Simulation summary

RhZrSb in F-43m, +1.5% biaxial strain in the (110) plane by PBEsol -> cell volume per atom 21 Å^3/atom
SnSrS2 in Pmc21 by LDA (remark: doubtful: it includes the strain energy of another functional's geometry) -> ΔHf -1.4 eV/atom
Ba3Pt3AlZn2In3 in Cm by PBEsol (remark: doubtful) -> excess enthalpy over a mechanical mixture of R3m BaPtZnIn and R3m BaPtAlIn -4.946 meV/atom
Mg4TeSe3 in Pm-3m by r²SCAN -> cell volume per atom 22 Å^3/atom
SnAgBaNaS4 in I-4, at 2 GPa by DD-PBE0+SOC -> calculated Eg (direct) 3.048 eV
V6Pb2BaO18 in C2 by r²SCAN -> calculated bandgap 2.8 eV
SnPdAg2 in P4/mmm by mBEEF -> cell volume per atom 18 Å^3/atom
ordered GeSe0.5Te0.5 in R3m by rVV10 -> ΔHf -0.1 eV/atom
TiHf2SiO8 in I-4m2 by PBEsol (remark: without LO-TO splitting) -> highest Γ-point phonon frequency 953 cm^-1
V2In3 in C2/m by SevenNet-l3i5 (machine-learned potential) (remark: doubtful: it relaxed to a cell whose proportions differ from the given one's by over 8%) -> isotropic shear modulus μ (Hill approximation) 19.81 GPa, VRH Young's modulus 54.77 GPa, νH 0.382, polycrystalline P-wave velocity 3.691 km s⁻¹, transverse acoustic velocity vT in polycrystalline form 1.611 km s⁻¹, ΘD (elastic) 201.5 K
PbCaLi2Br6 in R3 by PBEsol -> cell volume per atom 28 Å^3/atom
BaTiWO6 in P312 by HSE06 -> calculated bandgap 4.6 eV
CuMnIr2Mg8 in P422 by PBEsol (remark: not the ground state) -> excess enthalpy over a mechanical mixture of I422 Mg4IrCu and I422 Mg4IrMn -0.598 meV/atom, νH 0.322
ordered Cd0.2Hg0.6Zn0.2Te in R3m by r2SCAN+SOC -> cell volume per atom 34 Å^3/atom
AlPtCuMg in F-43m by PBEsol (remark: without LO-TO splitting) -> highest Γ-point phonon frequency 317 cm^-1
B1 tantalum monocarbide by TPSS -> N(E) within ~0.4 eV of EF 0.313 states/eV per atom
rock-salt ScN in Fm-3m, -3% biaxial strain in the (110) plane by r²SCAN (remark: doubtful: the gap is so narrow that the bands may be crossed or inverted) -> calculated Eg (direct) 1.008 eV [experiment: unstrained ScN (rock-salt, Fm-3m): smallest direct gap 2.1 eV]
ordered LiAlSe0.5Te1.5 in P3m1 by rVV10 -> ΔHf -0.2 eV/atom
Ta2VNb in Fm-3m by PBEsol -> N(E) within ~0.2 eV of EF 1.544 states/eV per atom, mean Fermi speed 4.642 10⁵ m/s, isotropically averaged Drude plasma energy 8.210 eV, bulk resistivity × MFP, directional mean 4.072 10⁻¹⁶ Ω m²
ZrBi2CaO6 in R3, at 1.5 GPa by HSE06 -> calculated bandgap 4.3 eV
Nb2ScK3O8 in P-3m1, on the lattice of K3LuNb2O8 by B3LYP+SOC -> calculated bandgap 5.9 eV
NbRh in P4/mmm by CHGNet 0.3.0 (machine-learned potential) (remark: without LO-TO splitting) -> highest Γ-point phonon frequency 122 cm^-1
NaHTe in P21/m by PBEsol -> wavenumber of the lowest-lying optical phonon at the Brillouin zone centre (negative if imaginary) -135.7 cm^-1
TiHgCu2S4 in I-42m by GAM -> cell volume per atom 22 Å^3/atom
ZnNiV2Ti2 in I-4m2 by r2SCAN+rVV10 (remark: doubtful: the cell and its end members may not have kept one structure) -> excess enthalpy over a mechanical mixture of P4/mmm Ti4NiZn and P4/mmm V4NiZn 89.46 meV/atom
Sn7Ge3Si2 in P3m1 by PET-MAD-S 1.6 (machine-learned potential) -> cell volume per atom 29 Å^3/atom
NaScSSe in R3m by GAM -> wavenumber of the lowest-lying optical phonon at the Brillouin zone centre (negative if imaginary) 76.80 cm^-1
PtMn3 in Pm-3m, +3% biaxial strain in the (110) plane, other dimensions held by PBEsol+DMFT -> maximum long-time d-shell magnetic moment in the paramagnetic phase 2.556 Bohr magnetons, largest instantaneous d-shell moment m_inst 3.049 Bohr magnetons
L12 Cu3Au by r2SCAN+SOC -> N(E) within ~0.2 eV of EF 0.258 states/eV per atom
ordered FrCdBr0.5Cl2.5 in Amm2 by LDA+U -> CBM effective mass 0.35 m_0
CuPt-type In0.5Al0.5P, at 6 GPa by PBEsol -> calculated bandgap 1.1 eV [experiment: In0.5Al0.5P (zincblende random alloy, F-43m): smallest direct gap 2.6 eV (film, low-temperature optical absorption)]
Rb2ZnSnTe4 in I-42m by r²SCAN -> total (electronic + ionic) dielectric constant 10